HfAu2 (space group I4/mmm) | r2SCAN (remark: without LO-TO splitting) | maximum zone-center phonon frequency (no LO-TO splitting): 145 cm⁻¹
CsHgNO3Cl2 (space group P63/mmc) | PBEsol (remark: without LO-TO splitting) | maximum zone-center phonon frequency (no LO-TO splitting): 1347 cm⁻¹
Al3 Mo4 (space group Fmmm) | MACE-MPA-0 (machine-learned potential) (remark: without LO-TO splitting) | maximum zone-center phonon frequency (no LO-TO splitting): 288 cm⁻¹
Mg1 Pb4 S3 Se2 (space group R3m) | PBEsol (remark: without LO-TO splitting) | maximum zone-center phonon frequency (no LO-TO splitting): 337 cm⁻¹
B1 In1 P1 Sb1 (space group P222_1) | PBEsol (remark: without LO-TO splitting) | maximum zone-center phonon frequency (no LO-TO splitting): 751 cm⁻¹
β-InSe, biaxial ε∥ = -1%, (0001) plane | rev-vdW-DF2 (remark: without LO-TO splitting) | maximum zone-center phonon frequency (no LO-TO splitting): 223 cm⁻¹ [expt.: unstrained InSe (P63/mmc): highest zone-centre phonon = 227 cm⁻¹ (micro-Raman at room temperature)]
Ge4 Nb3 Ti1 Y2 (space group C222) | PET-OMat-S (machine-learned potential) (remark: without LO-TO splitting) | maximum zone-center phonon frequency (no LO-TO splitting): 294 cm⁻¹
Pd3 Pt3 Si8 (space group P2/m) | PET-OMat-S (machine-learned potential) (remark: without LO-TO splitting) | maximum zone-center phonon frequency (no LO-TO splitting): 367 cm⁻¹
Al2 Co1 Sn1 (space group Cmcm) | HSE06 (remark: without LO-TO splitting) | maximum zone-center phonon frequency (no LO-TO splitting): 340 cm⁻¹
Ta5 W2 (space group C2/m) | PBEsol (remark: without LO-TO splitting) | maximum zone-center phonon frequency (no LO-TO splitting): 181 cm⁻¹
Al1 N4 Ru1 Ti2 (space group P-6m2) | PET-OMat-S (machine-learned potential) (remark: without LO-TO splitting) | maximum zone-center phonon frequency (no LO-TO splitting): 706 cm⁻¹
Al1 Cd1 In1 S2 Te2 (space group C2) | PET-OMat-S (machine-learned potential) (remark: without LO-TO splitting) | maximum zone-center phonon frequency (no LO-TO splitting): 418 cm⁻¹
half-Heusler YNiBi (space group F-43m), -2% biaxial strain in the (001) plane | r2SCAN (remark: without LO-TO splitting) | maximum zone-center phonon frequency (no LO-TO splitting): 194 cm⁻¹
Au3 Cu4 Rh1 (space group I4/mmm) | PBEsol (remark: without LO-TO splitting) | maximum zone-center phonon frequency (no LO-TO splitting): 224 cm⁻¹
Be1 Hg1 Mg1 S3 (space group P3m1) | PET-OMAD-S+D3(BJ) (machine-learned potential) (remark: without LO-TO splitting) | maximum zone-center phonon frequency (no LO-TO splitting): 614 cm⁻¹
Pd1 Ru3 Zr8 (space group P4/mmm) | PET-OMat-S (machine-learned potential) (remark: without LO-TO splitting) | maximum zone-center phonon frequency (no LO-TO splitting): 230 cm⁻¹
Pb4 Se3 Te2 Zn1 (space group R-3m) | GFN1-xTB (tight binding) (remark: without LO-TO splitting) | maximum zone-center phonon frequency (no LO-TO splitting): 181 cm⁻¹
La3 Ni1 Ru2 Sn3 (space group P-62m) | PBEsol (remark: without LO-TO splitting) | maximum zone-center phonon frequency (no LO-TO splitting): 183 cm⁻¹
Bi1 Cs3 O4 (space group Imm2) | MACE-MPA-0+D3(BJ) (machine-learned potential) (remark: without LO-TO splitting) | maximum zone-center phonon frequency (no LO-TO splitting): 618 cm⁻¹
As1 Ga3 In2 P4 (space group R3m) | PET-OMAD-S (machine-learned potential) (remark: without LO-TO splitting) | maximum zone-center phonon frequency (no LO-TO splitting): 354 cm⁻¹
Mg1 Pb1 Zn1 (space group P6_3/mmc) | HSEsol (remark: without LO-TO splitting) | maximum zone-center phonon frequency (no LO-TO splitting): 241 cm⁻¹
Al1 Ca1 N1 O1 (space group Pca2_1) | SevenNet-l3i5 (machine-learned potential) (remark: without LO-TO splitting) | maximum zone-center phonon frequency (no LO-TO splitting): 777 cm⁻¹
Fe3Pd3Co2 (space group Pmmm) | SevenNet-0 (machine-learned potential) (remark: doubtful: it relaxed to a cell whose proportions differ from the given one's by over 8%; without LO-TO splitting) | maximum zone-center phonon frequency (no LO-TO splitting): 255 cm⁻¹
Cr3 Hf4 (space group I4/mmm) | PET-OMat-S (machine-learned potential) (remark: without LO-TO splitting) | maximum zone-center phonon frequency (no LO-TO splitting): 254 cm⁻¹
Ni3 Ti1 (space group Fm-3m) | MACE-MPA-0 (machine-learned potential) (remark: without LO-TO splitting) | maximum zone-center phonon frequency (no LO-TO splitting): 223 cm⁻¹
InAsS4 (space group I-4) | HSE06 (remark: without LO-TO splitting) | maximum zone-center phonon frequency (no LO-TO splitting): 424 cm⁻¹
Cd1 Hg2 Te4 Zn1 (space group P-4m2) | PBEsol (remark: without LO-TO splitting) | maximum zone-center phonon frequency (no LO-TO splitting): 172 cm⁻¹
Au3 Cr1 Pd4 (space group I4/mmm) | PET-OMat-S (machine-learned potential) (remark: without LO-TO splitting) | maximum zone-center phonon frequency (no LO-TO splitting): 190 cm⁻¹
Ba2 Br1 I3 (space group P-3m1) | PBEsol (remark: without LO-TO splitting) | maximum zone-center phonon frequency (no LO-TO splitting): 119 cm⁻¹
Al3 Ru4 Ta1 (space group Cmmm) | PET-MAD-S 1.6 (machine-learned potential) (remark: without LO-TO splitting) | maximum zone-center phonon frequency (no LO-TO splitting): 355 cm⁻¹
Co1 Cu1 Rh1 Ti1 (space group Pmmm) | MACE-MPA-0 (machine-learned potential) (remark: without LO-TO splitting) | maximum zone-center phonon frequency (no LO-TO splitting): 255 cm⁻¹
C5H9NO3S (space group P1), at 3 GPa | HSE06+D3(BJ) (remark: without LO-TO splitting) | maximum zone-center phonon frequency (no LO-TO splitting): 3506 cm⁻¹ [expt.: C5H9NO3S (P1) at ambient pressure: highest zone-centre phonon = 3390 cm⁻¹ (FTIR)]